Task: estimate the r²SCAN result for Sn2Se3 (No. 15) (remark: doubtful: the gap is so narrow that the bands may be inverted).
Answer: hole mass (harmonic mean over directions) 0.334 m_e

Task: estimate the rVV10 result for Pb4H8N2S2 (No. 15).
Answer: volume 16.6 Å³ per atom

Q: What does MACE-MPA-0 (machine-learned potential) give for Al5Zn (No. 51)?
A: The volume is 16.3 Å³ per atom.

Q: What does rev-vdW-DF2 give for Hf3PtSe8 (No. 1) (atomic ordering with P1 symmetry)?
A: The density is 7.825 g/cm³, the mean distance to the nearest neighbour is 2.604 Å, the lattice constant a is 7.201 Å, the lattice constant b is 7.356 Å and the lattice constant c is 11.51 Å.

Task: estimate the SevenNet-l3i5 (machine-learned potential) result for MgGe3S2Se2 (No. 166).
Answer: volume 21.1 Å³ per atom

Task: estimate the SevenNet-l3i5+D3(BJ) (machine-learned potential) result for C24Cl16N2 (No. 14).
Answer: bulk modulus 9 GPa

Task: estimate the HISS result for Nb2NiBi (P21/m).
Answer: density of states within about 0.2 eV of the Fermi level 0.484 states/eV per atom

Q: What does SCAN give for ordered Ga0.4In0.6N (No. 139)?
A: The computed band gap is 0.18 eV.

In experiments on Ca3GeO (Pm-3m) at ambient pressure, a = 4.728 Å (diffraction).
Q: What does HSE give for cubic antiperovskite Ca3GeO (at 3 gigapascals)?
A: The lattice constant a is 4.655 Å, the density is 3.439 g/cm³, the mean distance to the nearest neighbour is 2.520 Å, the shortest distance from O to its first shell of neighbours is 2.327 Å, the longest distance from O to its first shell of neighbours is 2.327 Å and the change in volume is -4.277 %.

Task: estimate the r²SCAN result for Nb3VAu2 (P1).
Answer: volume 16.9 Å³ per atom

Task: estimate the DD-RSH-CAM result for NaMnAsO4 (No. 82) (up-up-down magnetic order).
Answer: computed band gap 6.10 eV

Task: estimate the PET-OMat-S (machine-learned potential) result for Cs2Li2NiPdSe4 (No. 25).
Answer: lowest optical phonon at the zone centre (negative if imaginary) -38.17 cm⁻¹

Q: What does DFT-LDA give for Al3N2As (No. 36)?
A: The mean electron effective mass is 0.34 electron masses.

Task: estimate the r²SCAN result for GaAl4N2As3 (I-4m2) (on the lattice of InAl4N2As3).
Answer: bulk modulus 87 GPa

Q: What does r²SCAN give for ScAgS2O8 (No. 12) (remark: doubtful)?
A: The mean electron effective mass is 2.36 electron masses.

Experiment gives unstrained MnO2 (rutile, P42/mnm) an ordered moment of 2.34 μB (for Mn, neutron scattering). Experiment gives unstrained MnO2 (β, P42/mnm) a band gap of 0.26 eV.
Q: What does HISS give for pyrolusite (MnO2) (+0.75% biaxial strain parallel to (001))?
A: The computed smallest direct gap is 2.444 eV and the largest spin moment on one atom is 2.576 μB.

Task: estimate the GW (G₀W₀@r2SCAN) result for ScIn3C3 (P63/mmc).
Answer: computed band gap 0.99 eV

When Na2PtC6N6 (phase not stated) is measured, the refractive index is 1.549 (single crystal, least principal value).
Task: estimate the GGA-PBEsol result for Na2PtC6N6 (P-31m).
Answer: lowest optical phonon at the zone centre (negative if imaginary) 75.07 cm⁻¹, mean electronic relative permittivity 2.502, long-wavelength refractive index (mean over directions) 1.582 and birefringence (extraordinary less ordinary index) 0.025

Q: What does HSE give for GeC (R3m)?
A: The formation energy is 0.35 eV per atom.

Q: What does GGA-PBEsol give for Cs2HfF4I2 (No. 139) (remark: without LO-TO splitting)?
A: The highest zone-center phonon frequency is 591 cm⁻¹.

Q: What does rSCAN give for Rb2SI4 (No. 139) (fixed Rb2SBr4 cell)?
A: The mean electron effective mass is 0.32 electron masses.

Task: estimate the HSE result for SrLi2Ni (Cmcm) (on the lattice of SrLi2Pd).
Answer: density of states within about 0.2 eV of the Fermi level 0.343 states/eV per atom, shear modulus (Hill average) 12.71 GPa, Young's modulus (Hill average) 31.42 GPa, Poisson's ratio (Hill average) 0.236, longitudinal speed of sound in a polycrystal 3.646 km/s and transverse speed of sound in a polycrystal 2.142 km/s

Task: estimate the GGA-PBEsol result for MnAlSn (No. 129).
Answer: density of states within about 0.2 eV of the Fermi level 0.638 states/eV per atom, shear modulus (Hill average) 57.03 GPa, Young's modulus (Hill average) 142.1 GPa, elastic constant C11 158.8 GPa, elastic constant C12 81.44 GPa and elastic constant C13 44.25 GPa

Task: estimate the WC result for CdSn4Se5 (No. 139).
Answer: density of states within about 0.2 eV of the Fermi level 0.090 states/eV per atom

Q: What does GGA-PBEsol give for Hf4GaO8 (No. 216)?
A: The density of states within about 0.4 eV of the Fermi level is 0.226 states/eV per atom.

Task: estimate the MVS result for Pd2Au3AgIn3 (No. 189) (remark: doubtful).
Answer: density of states within about 0.2 eV of the Fermi level 0.299 states/eV per atom

Q: What does HSE give for ScTa3 (No. 225)?
A: The computed band gap is 0.00 eV.

Q: What does HSE give for Pb3S2Te (C2/m) (C2/m order)?
A: The formation energy is -0.49 eV per atom.

Task: estimate the r2SCAN+D3(BJ) result for PbLi4P2 (No. 65) (remark: doubtful).
Answer: mean distance to the nearest neighbour 2.438 Å

Experimentally, unstrained Cr (Im-3m) has a refractive index of 3.215 (at 564 nm).
Q: What does TPSS give for Cr (Im-3m) (-1% biaxial strain in the (001) plane)?
A: The reflectance at 589 nm is 65.01 %, the refractive index at 589 nm is 4.825, the extinction coefficient at 589 nm is 4.607, the refractive index at 193 nm is 0.614 and the extinction coefficient at 193 nm is 2.257.

Task: estimate the DFT-LDA result for Sc5Ag4Al (No. 123) ((100) in-plane biaxial strain of +1.5%, no out-of-plane cell relaxation).
Answer: density of states within about 0.2 eV of the Fermi level 0.790 states/eV per atom, energy relative to the unstrained cell 5.225 meV/atom and mean in-plane stress, positive in tension 2.920 GPa

Q: What does HSE give for PbGeSeO6 (No. 149) (fixed PbGeTeO6 cell)?
A: The computed smallest direct gap is 3.238 eV.